First-principles data

As measured, InCuTe2 (I-42d) has a formation enthalpy of -107.1 kJ/mol, or -0.2775 eV/atom. According to PET-MAD-S 1.6 (machine-learned potential), InCuTe2 in No. 122 has a formation energy of -0.37 eV per atom.

At the WC level, LaLiS2 in No. 166 shows an electron effective mass of 0.51 electron masses.

At the MS-B86bl level, TiIrGa in P63/mmc shows a formation energy of -0.74 eV per atom.

According to vdW-DF2, TaSrNO2 in No. 46 has a hole mass (harmonic mean over directions) of 0.485 m_e.

According to DFT (r2SCAN), C18H10Cl2O2S2 in P-1 (+0.75% uniaxial strain along [100]) has a hole mass (harmonic mean over directions) of 5.805 m_e.

At the TM level, UCo2Ni2Sn in Imm2 (remark: doubtful: the average over energy may be far from the value at the Fermi level itself, and can even change the other way) shows a density of states within about 0.2 eV of the Fermi level of 1.169 states/eV per atom.

According to r²SCAN+D3(BJ), C2N2Te3 in Pnma (+1.2% biaxial strain in the (100) plane) has a longest distance from Te to its first shell of neighbours of 2.733 Å and a strain normal to the (100) plane of -0.867 %.

At the SevenNet-0 (machine-learned potential) level, Ru12LaB6 in No. 166 shows a formation energy of -0.26 eV per atom.

According to DFT (PBEsol), RhIr3 in No. 139 has a volume of 13.9 Å³ per atom.

At the TASK level, C2P2O6Te2 in C2/c (at 6 GPa) shows a calculated band gap of 0.00 eV.

At the DFT (r2SCAN) level, ordered Mg0.5Hg0.25Zn0.25Se0.25Te0.75 in No. 1 shows a hole mass (harmonic mean over directions) of 0.303 m_e and an energy relative to the Pmm2 order of -11.30 meV/atom.

According to DFT (PBEsol), MoV2O8 in No. 35 has a formation energy of -2.20 eV per atom.

At the hybrid DFT (HSE06) level, B2NP in No. 31 shows a volume of 8.5 Å³ per atom.

At the DFT (PBEsol) level, TaGeNi12Ga2 in No. 139 (-3% biaxial strain in the (001) plane) shows a volume of 10.9 Å³ per atom.

When Co (Fm-3m) is measured, the Young's modulus is 199.7 GPa (β (fcc), 298 K) and the C11 is 225 GPa (298 K). When Co (P63/mmc) is measured, the shear modulus is 79 GPa. At the DFT (PBEsol) level, Co in No. 225 shows a density of states within about 0.2 eV of the Fermi level of 1.144 states/eV per atom, a mean Fermi velocity of 3.738 10⁵ m/s, a spin polarisation near the Fermi level of -74.06 %, a shear modulus (Hill average) of 115.2 GPa, a Young's modulus (Hill average) of 298.5 GPa and an elastic constant C11 of 333.1 GPa.

According to hybrid DFT (HSE06), V3BaO8 in No. 11 has a calculated band gap of 2.51 eV.

At the DFT (PBEsol) level, MgCo4Zn3 in P4/mmm (remark: doubtful: it relaxed to a cell whose proportions differ from the given one's by over 8%) shows a formation energy of 0.08 eV per atom.

Experiment gives unstrained TaLuO4 (P2/c) a volume of 11.92 Å³/atom (diffraction). According to DFT (r2SCAN), M'-TaLuO4 (-1% biaxial strain in the (100) plane) has a volume of 11.8 Å³ per atom.

According to PET-OMat-S (machine-learned potential), Ti2Ag3 in I4/mmm (remark: without LO-TO splitting) has a highest zone-center phonon of 194 cm⁻¹.

At the DFT (r2SCAN) level, Hf4CO in No. 65 shows a density of states within about 0.2 eV of the Fermi level of 0.416 states/eV per atom.

According to DFT (PBEsol), VTaIn6O8 in No. 25 (-1.6% biaxial strain in the (001) plane) (remark: doubtful: the cell isn't fully relaxed) has an energy relative to the unstrained cell of 1.960 meV/atom and a mean in-plane stress, positive in tension of -1.031 GPa.

At the OFR2 level, Pt5W in No. 123 (at 16 GPa) shows a volume of 14.4 Å³ per atom.

According to DFT (r2SCAN), Hg2Mg2Sr in No. 139 has a density of states within about 0.2 eV of the Fermi level of 0.522 states/eV per atom, an elastic constant C11 of 38.15 GPa, an elastic constant C12 of 44.86 GPa, an elastic constant C13 of 37.78 GPa, an elastic constant C33 of 65.37 GPa and an elastic constant C44 of 21.84 GPa.

At the rVV10 level, CH3SiNO in Pnma (-2% biaxial strain in the (001) plane) shows a volume of 11.9 Å³ per atom.

At the rev-vdW-DF2 level, ZrSe3 in No. 63 (remark: doubtful: the gap is so narrow that the bands may be crossed or inverted) shows a calculated smallest direct gap of 0.353 eV.

According to OFR2, Fe9Se8 in No. 225 (remark: doubtful) has a density of states within about 0.4 eV of the Fermi level of 0.927 states/eV per atom, a spin polarisation near the Fermi level of -39.22 % and a largest spin moment on one atom of 2.045 μB.

At the DFT (PBEsol) level, SnAuPd2 in No. 123 (remark: without LO-TO splitting) shows a highest zone-center phonon of 190 cm⁻¹.

At the rVV10 level, C10H8N2Te2 in P21/c shows a formation energy of 0.05 eV per atom.

According to hybrid DFT (HSE06), TlLiTe2 in No. 122 has a calculated smallest direct gap of 1.457 eV.

According to DFT (PBEsol), MnAgTe2 in No. 160 (remark: not the ground state; doubtful) has a spin polarisation near the Fermi level of 35.93 %, a magnetocrystalline anisotropy (positive for an easy axis) of 0.093 meV/atom and a magnetocrystalline anisotropy per volume (positive for an easy axis) of 0.586 MJ/m³.

Measurements on unstrained ZnTe (F-43m) find a density of 5.7 g/cm³ (300 K). At the DFT (r2SCAN) level, ZnTe in No. 186 (-1% biaxial strain in the (0001) plane) shows a lattice constant a of 4.272 Å, a lattice constant c of 14.24 Å, a density of 5.697 g/cm³, a mean distance to the nearest neighbour of 2.630 Å, a shortest distance from Te to its first shell of neighbours of 2.630 Å and a longest distance from Te to its first shell of neighbours of 2.650 Å.

At the DFT (PBEsol) level, ordered Al0.5In0.5Se in No. 160 shows a formation energy of -0.61 eV per atom.